With DFT-PBEsol, we obtain for SnGeSiN4 (Cm) a minimum first-shell distance around N of 1.779 Å and a distance from nitrogen to the furthest atom in its first coordination sphere of 2.138 Å.
With RPBE, we obtain for NaCrO2 (C2/m) (at 8 GPa) a calculated band-gap energy of 1.73 eV.
With DFT-PBE, we obtain for TiZrCaSrO6 (No. 85) a mass density of 4.708 g/cm^3, an average nearest-neighbor distance of 2.094 Å, a unit cell dimension a of 5.615 Å and a length of lattice vector c of 8.116 Å.
Calculations on a 2D sheet of PtHfS2Te2 with DFT (r2SCAN) (remark: doubtful) yield an electron work function of 4.55 eV.
With MACE-MPA-0 (machine-learned potential), we obtain for VCr3Si4 (No. 146) a Hill shear modulus of 91.02 GPa, a VRH Young's modulus of 232.6 GPa, a C11 of 276.4 GPa, a C12 of 108.6 GPa, a C13 of 118.2 GPa and a C33 of 333.2 GPa.
With DFT-PBEsol, we obtain for CSi7 (No. 38) a cell volume per atom of 17.3 Å3/atom.
Calculations on a 2D sheet of VWZr2Se8 with hybrid DFT (HSE06) yield a max. atomic spin moment m_s of 1.846 μB.
With r2SCAN+rVV10, we obtain for InAlYN3 (No. 156) a conduction-band effective mass of 0.47 m₀.
Calculations on ordered Ge0.5Si2.5N4 (No. 6) (+3% strain applied along the [010] axis) with GFN1-xTB (tight binding) yield a total energy per atom referenced to zero strain of 9.637 meV atom⁻¹ and a uniaxial stress (tension positive) of 8.843 GPa.
With DFT-PBE, we obtain for ordered In0.5Al0.5N (No. 160) (remark: without LO-TO splitting) a top zone-centre optical mode of 700 cm-1.
With DFT-PBEsol, we obtain for Co3Ta3Ge2Si (No. 174) a cell volume per atom of 13.5 Å3/atom.
Calculations on Zn2PbSSe2 (No. 164) with DFT-PBE yield a cell volume per atom of 21.5 Å3/atom.
With DFT (LDA), we obtain for zinc orthosilicate (No. 121) a mass density of 4.431 g/cm^3, an average nearest-neighbor distance of 1.723 Å, a unit cell dimension a of 4.662 Å and a length of lattice vector c of 7.685 Å. Experimentally, Zn2SiO4 (willemite, R-3) has a density of 3.9 g/cm³.
Calculations on CsCl-type TlCa (shear strain of +3.38% between the [001] and [110] directions) with DFT (r2SCAN) (remark: without LO-TO splitting) yield a top zone-centre optical mode of 142 cm-1.
With DFT-PBE, we obtain for DyFe5Al7 (Imm2) a cell volume per atom of 14.4 Å3/atom.
With DFT-PBEsol, we obtain for Si5Ge3 (P-43m) a unit cell dimension a of 5.527 Å, a mass density of 3.525 g/cm^3 and an average nearest-neighbor distance of 2.380 Å.
With PET-OMAD-S (machine-learned potential), we obtain for Mo3W2TaN6 (No. 156) a Hill shear modulus of 51.39 GPa, a VRH Young's modulus of 144.5 GPa, a C11 of 278.5 GPa, a C12 of 183.3 GPa, a C13 of 262.3 GPa and a C33 of 561.4 GPa.
With DFT-PBE, we obtain for AuCuSb (P4/nmm) (remark: doubtful: it includes the strain energy of another functional's geometry) an enthalpy of formation of 0.07 eV per atom.
Calculations on MoW3S4Se4 (No. 8) (+1.6% (100) biaxial strain) with PBE+D3(BJ) yield a calculated band-gap energy of 0.79 eV.
Calculations on LiCoF4 (P21/c) (-3% uniaxial strain along [100]) with MACE-MPA-0 (machine-learned potential) (remark: not the ground state) yield a cell volume per atom of 11.5 Å3/atom. Measurements on unstrained LiCoF4 (P21/c) find a volume of 10.65 Å³/atom (diffraction).
Calculations on ordered Li3Cd0.5Zn0.5 (No. 166) ((0001) biaxial strain, ε_∥ = -3.6%, ε_⊥ = 0) with MACE-MPA-0 (machine-learned potential) yield a total energy per atom referenced to zero strain of 7.525 meV atom⁻¹ and an average of the two in-plane principal stresses (tension taken as positive) of -2.025 GPa.
With DFT-PBE, we obtain for Hg3Se2Te (No. 164) (remark: doubtful) a density of states within about 0.2 eV of the Fermi energy of 0.482 states/eV per atom.
With rev-vdW-DF2, we obtain for Pb4C3Ge (Amm2) a lowest optical-branch frequency at the BZ center (negative for an imaginary mode) of 37.42 cm-1.
Calculations on ordered AlSe0.75S0.25 (No. 156) with PET-OMAD-S+D3(BJ) (machine-learned potential) yield a cell volume per atom of 22.5 Å3/atom.